Simulation summary

monoclinic BiGaO3 [C2/m] (+0.8% uniaxial strain along [001]) was studied in PBE+D4, where its theoretical VBM–CBM gap equals 1.70 eV. orthorhombic Ga2O3 [Pbcn] was studied in HSE06@PBE, where its theoretical VBM–CBM gap equals 3.71 eV. Experiment gives Ga2O3 (β, C2/m) a band gap of 4.85 eV. Within r2SCAN+D3(BJ), AgLaNCl [R3m] (+2% biaxial strain in the (0001) plane) is found to have a theoretical VBM–CBM gap of 2.06 eV. halite (NaCl) was studied in DFT-PBEsol, where its theoretical VBM–CBM gap equals 5.00 eV. When NaCl (Fm-3m) is measured, the band gap is 8.97 eV. Within LAK, calcite (CaCO3) (+1.5% shear strain between [1-100] and [0001]) is found to have a theoretical VBM–CBM gap of 5.77 eV. rhombohedral ordered Ga1.5Al0.5O3 [R3] (+2% biaxial strain in the (0001) plane, other dimensions held) was studied in PBE0@PBE, where its theoretical VBM–CBM gap equals 4.89 eV. When Ga1.5Al0.5O3 (alloy, monoclinic beta, C2/m) is measured, the band gap is 5.15 eV (film, XPS energy loss onset). Within optB88-vdW, PtS2 [P-3m1] (+2% uniaxial strain along [1-100]) is found to have a theoretical VBM–CBM gap of 0.24 eV. When unstrained PtS2 (P-3m1) is measured, the band gap is 0.95 eV. cubic LaSnAlTiO6 [F-43m] (+2% uniaxial strain along [111]) was studied in HSEsol (remark: doubtful: the cell's symmetry or starting geometry may have kept it from a lower structure), where its theoretical VBM–CBM gap equals 3.07 eV. Within r2SCAN+D3(BJ), In3PAs2 [Pmm2] (+1% biaxial strain in the (001) plane) is found to have a theoretical VBM–CBM gap of 0.27 eV. When unstrained In3PAs2 (alloy, F-43m) is measured, the band gap is 0.7 eV (0 K, transmission edge and photoluminescence). orthorhombic KAlZr2O6 [Amm2] was studied in DFT (LDA), where its theoretical VBM–CBM gap equals 3.07 eV. Within DFT-PBEsol, monoclinic KLaSiS4 [P2_1/m] is found to have a theoretical VBM–CBM gap of 2.46 eV. Within PBE+D3(BJ), Al4P2AsSb [Cm] is found to have a theoretical VBM–CBM gap of 0.82 eV. Within DFT-PBEsol, orthorhombic NiCdPb8 [C222] (on the lattice of NiCdSn8) is found to have a theoretical VBM–CBM gap of 0.00 eV. A nanosheet of TlGaSSe was studied in HSEsol, where its theoretical VBM–CBM gap equals 1.24 eV. Within AM05, trigonal ordered Sn1.5Si0.5C [P3m1] (at 3 GPa) is found to have a theoretical VBM–CBM gap of 0.00 eV. SiSn [P63mc] was studied in HSE06@PBE, where its theoretical VBM–CBM gap equals 0.69 eV. Within hybrid DFT (HSE06), rhombohedral Sc2O3 [R-3c] (at 6 GPa) is found to have a theoretical VBM–CBM gap of 6.14 eV. In the lab, Sc2O3 (cubic, Ia-3) at ambient pressure shows a band gap of 6.0 eV. Within LAK, tetragonal Ca2ZrTiO6 [P4/mmm] is found to have a theoretical VBM–CBM gap of 2.19 eV. tetragonal In2GaAlSb4 [P-4m2] (+2% uniaxial strain along [001]) was studied in DFT (r2SCAN), where its theoretical VBM–CBM gap equals 0.34 eV. A nanosheet of WTaS3Te was studied in DFT (r2SCAN), where its theoretical VBM–CBM gap equals 0.00 eV. Within PBE0@PBE, trigonal Mo2SSe2Te [P3m1] (-1.6% biaxial strain in the (0001) plane) is found to have a theoretical VBM–CBM gap of 1.61 eV. orthorhombic MgFeO2 [Pmmm] (-0.5% biaxial strain in the (001) plane) was studied in DFT (r2SCAN) (remark: doubtful: so small a gap may close between the k-points), where its theoretical VBM–CBM gap equals 0.05 eV. hexagonal AuGaSSe [P-6m2] was studied in hybrid DFT (HSE06), where its theoretical VBM–CBM gap equals 0.00 eV. Within DFT (r2SCAN), Ti3VO8 [P-4m2] is found to have a theoretical VBM–CBM gap of 0.00 eV.